Calculated properties

formula  symmetry  system  theory  result  experimental value
Tl2ZrS3  P21/m  -  r²SCAN+rVV10  volume 25.3 Å³ per atom  volume = 25.30 Å³/atom (293 K, diffraction)
rhombohedral Lu3ScO6  No. 148  -  DFT (r2SCAN)  volume 13.1 Å³ per atom  -
orthorhombic Cs3Li2ZnPSeS  No. 31  spin-unpolarized  rev-vdW-DF2  formation energy -0.95 eV per atom  -
tetragonal Be2Zn3Al5As5Te5  No. 81  -  DFT (r2SCAN)  density 4.62 g/cm³; energy above competing phases 41 meV/atom; cohesive energy 3.32 eV/atom  -
cubic Hg4Ge23  No. 223  -  hybrid DFT (HSE06)  calculated band gap 1.04 eV  -
monoclinic Mn2Al3Si  No. 5  -  DFT (r2SCAN)  mean energy of a set of vacancies 1.38 eV  -
In15IrV15AsO64  P1  -  DFT (r2SCAN)  volume 11.0 Å³ per atom  -
monoclinic GeSi5N8  No. 9  -  DFT (r2SCAN)  density 3.59 g/cm³; energy above competing phases 4 meV/atom; cohesive energy 5.76 eV/atom  -